the RPA on the volume (on r2SCAN's orbitals) predicts that Al5O6(BO3) in Cmc21 has a volume by the RPA of 11.05 Å³ per atom. In experiments on it, the volume is 10.91 Å³/atom (diffraction).

the RPA on the volume (on r2SCAN's orbitals) gives Al2O3 in Pbcn a volume by the RPA of 8.42 Å³ per atom. As measured, Al2O3 (R-3c) has a volume of 8.49 Å³/atom (298 K, diffraction).

the RPA on the volume (on r2SCAN's orbitals) gives Sr3Au8 in Immm, No. 71 a volume by the RPA of 23.78 Å³ per atom.

the RPA on the volume (on r2SCAN's orbitals) predicts that Nb2FeB2 in P4/mbm, No. 127 has a volume by the RPA of 11.42 Å³ per atom.

the RPA on the volume (on r2SCAN's orbitals) gives Zn2SiTe4 in I-4, No. 82 a volume by the RPA of 29.32 Å³ per atom.

the RPA on the volume (on r2SCAN's orbitals) predicts that AgCdAlTe3 in C2221 has a volume by the RPA of 31.76 Å³ per atom.

the RPA on the volume (on r2SCAN's orbitals) gives Zn3CrN4 in Pmn21 a volume by the RPA of 11.57 Å³ per atom.

the RPA on the volume (on r2SCAN's orbitals) gives ThB2C in R-3m, No. 166 a volume by the RPA of 12.28 Å³ per atom.

the RPA on the volume (on r2SCAN's orbitals) predicts that SiPN3 in P21, No. 4 has a volume by the RPA of 11.17 Å³ per atom.

the RPA on the volume (on r2SCAN's orbitals) gives KCaSiO3(OH) in P21, No. 4 a volume by the RPA of 12.68 Å³ per atom.

the RPA on the volume (on r2SCAN's orbitals) predicts that Sr3Ga(BO3)3 in R-3, No. 148 has a volume by the RPA of 11.51 Å³ per atom.

the RPA on the volume (on r2SCAN's orbitals) gives HfCuGeAs in P4/nmm, No. 129 a volume by the RPA of 16.28 Å³ per atom.

the RPA on the volume (on r2SCAN's orbitals) gives Li2SrCl4 in I-42d a volume by the RPA of 22.62 Å³ per atom.

the RPA on the volume (on r2SCAN's orbitals) predicts that Li2SbF5 in Cm has a volume by the RPA of 13.80 Å³ per atom.

the RPA on the volume (on r2SCAN's orbitals) predicts that Ca2Cu7Al3 in P2/m, No. 10 has a volume by the RPA of 16.02 Å³ per atom.

the RPA on the volume (on r2SCAN's orbitals) predicts that In3Te2 in R-3m, No. 166 has a volume by the RPA of 30.44 Å³ per atom.

the RPA on the volume (on r2SCAN's orbitals) predicts that LiBaInBi2 in I-4m2, No. 119 has a volume by the RPA of 30.99 Å³ per atom.

the RPA on the volume (on PBEsol's orbitals) gives Na2W2O7 in Cmc21, No. 36 a volume by the RPA of 12.56 Å³ per atom. In the lab, Na2W2O7 (Cmce) shows a volume of 14.36 Å³/atom (diffraction).

the RPA on the volume (on r2SCAN's orbitals) predicts that ThMg2Si2 in P-3m1 has a volume by the RPA of 23.39 Å³ per atom.

the RPA on the volume (on r2SCAN's orbitals) gives CaAl2O4 in P21, No. 4 a volume by the RPA of 12.86 Å³ per atom. In experiments on CaAl2O4 (P21/c), the volume is 12.73 Å³/atom (diffraction).

the RPA on the volume (on r2SCAN's orbitals) predicts that α-ScO(OH) in Pnma has a volume by the RPA of 9.94 Å³ per atom.

the RPA on the volume (on r2SCAN's orbitals) gives K2BaSb2O7 in I4/mmm, No. 139 a volume by the RPA of 14.54 Å³ per atom.

the RPA on the volume (on PBEsol's orbitals) gives monoclinic NaSbS2 in C2/c a volume by the RPA of 23.73 Å³ per atom. In experiments on NaSbS2 (P-1), the volume is 23.95 Å³/atom (diffraction).

the RPA on the volume (on r2SCAN's orbitals) predicts that Th4NSe3 in Cmmm has a volume by the RPA of 23.96 Å³ per atom.

the RPA on the volume (on r2SCAN's orbitals) predicts that In2Te in P-3m1 has a volume by the RPA of 30.67 Å³ per atom.

the RPA on the volume (on r2SCAN's orbitals) predicts that HfNbC2 in R-3m has a volume by the RPA of 11.70 Å³ per atom.

the RPA on the volume (on r2SCAN's orbitals) gives Ge3Te4 in R-3m, No. 166 a volume by the RPA of 26.83 Å³ per atom.

the RPA on the volume (on r2SCAN's orbitals) gives YBO3 in Cmcm, No. 63 a volume by the RPA of 10.86 Å³ per atom. When YBO3 (Cmcm) is measured, the volume is 10.89 Å³/atom (diffraction).

the RPA on the volume (on r2SCAN's orbitals) predicts that Be2PN3 in Cmc21 has a volume by the RPA of 7.81 Å³ per atom.

the RPA on the volume (on r2SCAN's orbitals) predicts that NiB in Cmcm has a volume by the RPA of 8.10 Å³ per atom. Measurements on it find a volume of 8.02 Å³/atom (diffraction).

the RPA on the volume (on r2SCAN's orbitals) predicts that Mg3(BO3)(OH)2F in Pm, No. 6 has a volume by the RPA of 8.98 Å³ per atom.

the RPA on the volume (on r2SCAN's orbitals) gives KSbB2O6 in Cc, No. 9 a volume by the RPA of 12.19 Å³ per atom. In the lab, it shows a volume of 12.15 Å³/atom (293 K, diffraction).